Calculated properties

* YScAlInN4 (space group Cm): LDA volume 11.6 Å³/atom
* ZrAl (space group P4/mmm), -1.6% [001] uniaxial strain: vdW-DF-C09 volume 18.9 Å³/atom
* Fe6GaBi (space group P-6m2), ferromagnetic (0001) planes stacked antiferromagnetically: GGA-PBE volume 13.5 Å³/atom
* CoFe (space group Cmmm): GGA-PBEsol volume 11.0 Å³/atom; vs experiment: CoFe (Pm-3m): volume = 11.66 Å³/atom (diffraction)